According to GGA-PBEsol, the (001) surface of Fe4PdNi7 (P-1) (6.1 Å film) has a WF of 5.08 eV. According to r²SCAN, Re substituting for Sn in Sn6SiO8 (F-43m) (8.33% Re) has a net magnetic moment of the simulation cell (spin only) of 0.999 μB and a largest atomic spin magnetic moment of 0.927 μB. According to GGA-PBEsol, a (110)-oriented surface of Sc5CuZn4 intermetallic (#123) (9.3 Å film) has a WF of 3.79 eV. According to GGA-PBEsol, a substitutional Cd impurity at the Zn site (Cd_Zn) in Cu2ZnI4 (copper zinc iodide) (#111) (1 in 4) has a theoretical largest energy gap near the Fermi level of 1.321 eV and a theoretical electronic gap between occupied and empty levels of 1.321 eV. As measured, Cu2ZnI4 (I-42m) has a band gap of 3.1 eV (film, optical absorption). At the AM05 level, Ca substituting for Ba in BaMgSnAs2 (Cc) (1 in 6) (remark: doubtful: it includes the strain energy of another functional's geometry) shows a substitutional energy of 0.69 eV. According to r²SCAN, K substituting for Ca (11-fold site) in Ca3SiO (Imma) (1 in 18) has a lattice constant a of 6.653 Å, a b of 9.469 Å, a c-axis length of 6.664 Å, an average nearest-neighbor distance at the 2-coordinate dopant site of 2.514 Å and a relative change in mean atomic volume of 1.216 %. At the GGA-PBEsol level, a substitutional P impurity at the Sb site (P_Sb) in copper(I) hexafluoroantimonate (CuSbF6) (#225) (1 in 4) shows a DOS within ~0.4 eV of E_F of 0.227 states/eV per atom, a spin polarization ratio near the Fermi energy of -43.16 %, a net magnetic moment of the simulation cell (spin only) of 0.785 μB and a largest atomic spin magnetic moment of 0.233 μB. At the r²SCAN level, a substitutional Fe impurity at the Ni site (Fe_Ni) (12-fold site) in Ni4GeSi (#99) (1 in 16) shows a lattice constant a of 3.445 Å, a c-axis length of 5.910 Å, an average nearest-neighbor distance at the 12-coordinate dopant site of 2.502 Å and a relative change in mean atomic volume of 0.139 %. At the PET-OMat-S (machine-learned potential) level, Pb2SeTe (#129) shows a ΔE_f of -0.47 eV/atom. According to HSE, a (010)-oriented surface of Sc6IrCo5 intermetallic (#65) (13.1 Å film) has a magnetization M of 0.20 μB/atom. At the r2SCAN+rVV10 level, a sheet of GeAs2Te4 (#166) (1 layer) shows an electron affinity χ of 4.27 eV. At the r²SCAN level, Ta2NbWC3 (tantalum niobium tungsten carbide) (#160) shows a mean atomic volume of 12.0 Å³ per atom. At the HSE12 level, the (0001) surface of Pt2Ga2Al (P-3m1) (10.3 Å film) shows a theoretical band gap of 0.00 eV. At the r²SCAN level, a substitutional P impurity at the C site (P_C) in trigonal dititanium carbide (#166) (1 in 12) shows a lattice constant a of 3.112 Å, a c-axis length of 14.48 Å, an average nearest-neighbor distance at the 6-coordinate dopant site of 2.323 Å and a relative change in mean atomic volume of 2.232 %. According to PBEsol+SOC, a (001) film of Sc2N (about 7 Å thick, with Ti for the outermost Sc) has a WF of 3.18 eV. According to GGA-PBEsol, a substitutional Sb impurity at the Se site (Sb_Se) in Cd3ZnS2Se2 (#35) (1 in 8) (remark: doubtful: the moment doesn't fit the electron count, so bands are partly filled on this k-mesh) has a net magnetic moment of the simulation cell (spin only) of 0.781 μB and a largest atomic spin magnetic moment of 0.174 μB.